DFT results

DFT (PBEsol) gives rock-salt ScSe (remark: without LO-TO splitting) a highest optical phonon frequency at Γ of 247 cm⁻¹. MACE-MPA-0 (machine-learned potential) gives HfNbO4 (R-3m) (remark: without LO-TO splitting) a highest optical phonon frequency at Γ of 532 cm⁻¹. PET-OMat-S (machine-learned potential) predicts that Ti$_{4}$TaSc (F$\bar{4}$3m) (remark: without LO-TO splitting) has a highest optical phonon frequency at Γ of 286 cm⁻¹. DFT (PBE) gives ordered Sc$_{0.6}$In$_{0.4}$N (I4/mmm) (remark: without LO-TO splitting) a highest optical phonon frequency at Γ of 595 cm⁻¹. PET-OMat-S (machine-learned potential) predicts that fluoroperovskite CaCsF$_{3}$ (remark: without LO-TO splitting) has a highest optical phonon frequency at Γ of 332 cm⁻¹. DFT (PBEsol) predicts that Sc$_{4}$YN$_{5}$ (I4/m) (+2% biaxial strain in the (110) plane, other dimensions held) (remark: without LO-TO splitting) has a highest optical phonon frequency at Γ of 551 cm⁻¹. In the lab, unstrained SnO2 (rutile, P42/mnm) shows a highest zone-centre phonon of 776 cm⁻¹ (B2g Raman). MACE-MPA-0 (machine-learned potential) gives rutile SnO2 (P42/mnm) (+2% biaxial strain in the (001) plane) (remark: without LO-TO splitting) a highest optical phonon frequency at Γ of 675 cm⁻¹. Experiment gives GeO2 (P42/mnm) a highest zone-centre phonon of 873 cm⁻¹ (rutile-type, 300 K, micro-Raman spectroscopy). rigid-ion Morse (force field) gives rutile GeO$_{2}$ (remark: without LO-TO splitting) a highest optical phonon frequency at Γ of 974 cm⁻¹. PET-MAD-S 1.6 (machine-learned potential) predicts that TaSiC$_{2}$ (P6$_{3}$mc) (remark: without LO-TO splitting) has a highest optical phonon frequency at Γ of 776 cm⁻¹. DFT (PBEsol) predicts that Pb$_{3}$SSe$_{2}$ (P$\bar{3}$m1) (remark: without LO-TO splitting) has a highest optical phonon frequency at Γ of 200 cm⁻¹. PET-OMAD-S (machine-learned potential) predicts that In3As2Sb (I-4m2) (remark: without LO-TO splitting) has a highest optical phonon frequency at Γ of 202 cm⁻¹. DFT-LDA predicts that In3Ga (Cmmm) (at 2 GPa) (remark: without LO-TO splitting) has a highest optical phonon frequency at Γ of 138 cm⁻¹. When unstrained NaO4I (I41/a) is measured, the highest zone-centre phonon is 847.3 cm⁻¹ (powder, 293 K, Raman). DFT (PBE) gives scheelite-type NaO$_{4}$I (I4$_{1}$/a) (+3% biaxial strain in the (001) plane) (remark: without LO-TO splitting) a highest optical phonon frequency at Γ of 794 cm⁻¹. MACE-MPA-0 (machine-learned potential) gives NbW$_{2}$CN$_{2}$ (Pm) (remark: without LO-TO splitting) a highest optical phonon frequency at Γ of 616 cm⁻¹. In experiments on TiO2 (rutile, P42/mnm), the highest zone-centre phonon is 826 cm⁻¹ (single crystal, B2g mode). PBE+U gives TiO$_{2}$ (P3$_{2}$21) (remark: without LO-TO splitting) a highest optical phonon frequency at Γ of 939 cm⁻¹. DFT-LDA gives ScGaN2 (R-3m) (on the lattice of ScAlN2) (remark: without LO-TO splitting) a highest optical phonon frequency at Γ of 706 cm⁻¹. SevenNet-0 (machine-learned potential) predicts that CuPTe2 (P-4m2) (remark: without LO-TO splitting) has a highest optical phonon frequency at Γ of 251 cm⁻¹. Experiment gives unstrained SiC (3C (zinc blende), F-43m) a highest zone-centre phonon of 797.5 cm⁻¹ (292 K, FTIR reflectance). PET-OMat-S (machine-learned potential) gives 4H-SiC (P6$_{3}$mc) (-1.6% uniaxial strain along [0001]) (remark: without LO-TO splitting) a highest optical phonon frequency at Γ of 929 cm⁻¹. DFT-LDA predicts that rock-salt HfN (Fm$\bar{3}$m) (remark: without LO-TO splitting) has a highest optical phonon frequency at Γ of 520 cm⁻¹. PET-OMat-S+D3(BJ) (machine-learned potential) predicts that ordered InP$_{0.5}$As$_{0.5}$ (P3m1) (+3% biaxial strain in the (0001) plane, other dimensions held) (remark: without LO-TO splitting) has a highest optical phonon frequency at Γ of 300 cm⁻¹. DFT (PBEsol) predicts that CdZnSSe (P3m1) (at 2 GPa) (remark: without LO-TO splitting) has a highest optical phonon frequency at Γ of 292 cm⁻¹. DFT (PBE) gives ordered ZnTe$_{0.5}$Se$_{0.5}$ (P$\bar{4}$m2) (+0.5% biaxial strain in the (100) plane) (remark: without LO-TO splitting) a highest optical phonon frequency at Γ of 180 cm⁻¹. In experiments on Te (P3121), the highest zone-centre phonon is 141 cm⁻¹ (Raman at room temperature). PBE+D3(BJ) gives t-Te (remark: without LO-TO splitting) a highest optical phonon frequency at Γ of 127 cm⁻¹. DFT-LDA predicts that ordered Mg$_{2}$Sn$_{0.25}$Si$_{0.25}$Ge$_{0.5}$ (I4/mmm) (remark: without LO-TO splitting) has a highest optical phonon frequency at Γ of 325 cm⁻¹.